Computed values

| compound | space group | case | method | remark | result | experiment |
|---|---|---|---|---|---|---|
| Al₃As₂P | I4̄m2, no. 119 | on the lattice of Ga3PAs2 | LDA | - | theoretical smallest direct gap 1.698 eV | - |
| hP12-WB2 | P63/mmc | - | PBEsol | - | average DOS within approximately ±0.4 eV of the Fermi level 0.269 states/eV per atom; Hill shear modulus 232.1 GPa; Young's modulus E in the Hill approximation 566.5 GPa; single-crystal elastic constant C11 609.5 GPa; single-crystal elastic constant C12 160.9 GPa; single-crystal elastic constant C13 200.1 GPa | - |
| RhPt₇ intermetallic | Fm3̄m, no. 225 | on the lattice of RhLi7 | PBEsol | - | mean distance to the closest neighbouring atom 2.778 Å; average of the 12 shortest interatomic distances from the Pt site 2.778 Å | - |
| C₆H₂I₂N₂O | P2₁2₁2₁, no. 19 | - | rVV10 | - | cell volume per atom 16 Å^3/atom | - |
| HgZn3S4 | P3m1 | +2% biaxial strain in the (0001) plane, other dimensions held | CHGNet 0.3.0 (machine-learned potential) | - | strain energy E_s 6.997 meV atom⁻¹; half-trace of the in-plane stress tensor (compression negative) 2.625 GPa | - |
| alpha-AgS₂Sb | C2/c, no. 15 | started as C2 | LDA | - | cell volume per atom 22 Å^3/atom | volume 23.17 Å³/atom (diffraction) |
| Mg₅Ag₆Al intermetallic | Immm, no. 71 | on the lattice of Mg5Ag6In | HISS | - | theoretical energy band gap 0.0 eV | - |
| Au₂CuSn intermetallic | P4/mmm, no. 123 | - | OFR2 | - | cell volume per atom 17 Å^3/atom | - |
| rhombohedral perovskite AlLaO₃ | - | - | MACE-MPA-0+D3(BJ) (machine-learned potential) | doubtful: the cell is unstable against strain in DFT | Hill shear modulus 106.4 GPa; Young's modulus E in the Hill approximation 270.1 GPa; single-crystal elastic constant C11 341.9 GPa; single-crystal elastic constant C12 139.3 GPa; single-crystal elastic constant C13 99.96 GPa; single-crystal elastic constant C33 394.9 GPa | C11 337 GPa (Brillouin scattering and ultrasound), C12 151 GPa (Brillouin scattering and ultrasound), C13 93 GPa (Brillouin scattering and ultrasound), C33 411 GPa (Brillouin scattering and ultrasound) |
| zirconium nickel silicide Zr₂NiSi | P1̄, no. 2 | - | vdW-DF2 | - | average DOS within approximately ±0.4 eV of the Fermi level 0.902 states/eV per atom | - |
| AsB₄P₂Sb | P3m1, no. 156 | - | HSE12 | - | theoretical energy band gap 0.9 eV | - |
| BaCa2Al2Ga2 | R-3m | - | vdW-DF | - | average DOS within approximately ±0.2 eV of the Fermi level 0.561 states/eV per atom | - |
| HgISbSe₂ | C2/m, no. 12 | - | HSE06 | - | density ρ 6.367 g cm⁻³; mean distance to the closest neighbouring atom 2.658 Å; a-axis length 15.01 Å; b-axis length 4.172 Å; length of lattice vector c 10.12 Å; conventional-cell β 91.04 degrees | - |
| lithium cadmium indium selenide LiCdInSe₃ | Cm, no. 8 | - | PBEsol | without LO-TO splitting | highest optical phonon frequency at Γ 382 cm⁻¹ | - |
| Ge₂PbSe₃ | P2₁/m, no. 11 | - | PET-OMat-S (machine-learned potential) | - | cell volume per atom 27 Å^3/atom | - |
| As₂CsMg₄Sb | P4/mmm, no. 123 | - | PBEsol | without LO-TO splitting | highest optical phonon frequency at Γ 288 cm⁻¹ | - |